At the SCAN level, CoNi (space group R-3m) (at 9 GPa) shows a magnetic moment per atom of 1.23 μB per atom. In the lab, CoNi (alloy, Fm-3m) at ambient pressure shows a saturation moment per atom of 1.235 μB (magnetic induction).
According to DFT (r2SCAN), CrCo7 (space group P4/mmm, #123) (+3% (001) biaxial strain, out-of-plane dimension fixed) has a magnetic moment per atom of 1.95 μB per atom.
At the hybrid DFT (HSE06) level, Cu2MnSiS3Se (space group Cm, #8) shows a magnetic moment per atom of 0.62 μB per atom.
According to WC, AlCuF6 (space group R-3, #148) has a magnetic moment per atom of 0.25 μB per atom.
According to revTPSS, CrMnAs (space group P4/nmm, #129) (remark: doubtful) has a magnetic moment per atom of 0.61 μB per atom.
At the DFT (PBEsol) level, VZr2NbO8 (space group Cmm2) shows a magnetic moment per atom of 0.17 μB per atom.
According to DFT (r2SCAN), Ta2WFe (space group P4/mmm, #123) (↑↓↑↓ spin stacking of (110) planes) has a magnetic moment per atom of 0.00 μB per atom.
According to DFT (r2SCAN), UB2C (space group R-3m) has a magnetic moment per atom of 0.51 μB per atom.
At the hybrid DFT (HSE06) level, MnHgBr2 (space group C2/m, #12) shows a magnetic moment per atom of 0.00 μB per atom.
According to DFT (PBEsol), MnRh2Ga (space group Fm-3m, #225) (ferromagnetic alignment) has a magnetic moment per atom of 1.03 μB per atom.
At the HLE17 level, Dy4SiSe3 (space group I4/mmm, #139) shows a magnetic moment per atom of 2.22 μB per atom.
According to TASK, U2O2Cl5 (space group Cmmm) has a magnetic moment per atom of 0.33 μB per atom.
According to hybrid DFT (HSE06), MgCdMn4S2Se4 (space group P1, #1) (at the lattice parameters of MgCdZn4S2Se4) has a magnetic moment per atom of 1.67 μB per atom.
At the optB88-vdW level, SrIrRhO6 (space group P312, #149) shows a magnetic moment per atom of 0.20 μB per atom.
At the DFT (r2SCAN) level, a sheet of PuI3 shows a magnetic moment per atom of 1.25 μB per atom.
According to AM05, VTe (space group Cmcm, #63) has a magnetic moment per atom of 0.00 μB per atom.
According to DFT (PBEsol), Fe7Cu (space group Fm-3m, #225) (remark: doubtful) has a magnetic moment per atom of 0.89 μB per atom.
According to LAK, Ba2LaRuO6 (space group R-3, #148) has a magnetic moment per atom of 0.30 μB per atom.
At the optB88-vdW level, TaRhCo4 (space group F-43m, #216) shows a magnetic moment per atom of 0.90 μB per atom.
According to DFT (r2SCAN), Ni5PdAl2 (space group I4/mmm, #139) has a magnetic moment per atom of 0.22 μB per atom.
According to DFT-LDA, NiCo6Ge (space group P-6m2) (+0.75% biaxial strain in the (0001) plane) has a magnetic moment per atom of 1.08 μB per atom.
At the BEEF-vdW level, Mg6MnO8 (space group Fm-3m, #225) (-1% strain applied along the [001] axis) shows a magnetic moment per atom of 0.20 μB per atom.
At the r2SCAN+rVV10 level, Ba2MnNbO6 (space group Fm-3m, #225) (↑↓↑↓ spin stacking of (111) planes) shows a magnetic moment per atom of 0.00 μB per atom.
According to DFT (PBEsol), In2PbMnCl6 (space group R-3) has a magnetic moment per atom of 0.50 μB per atom.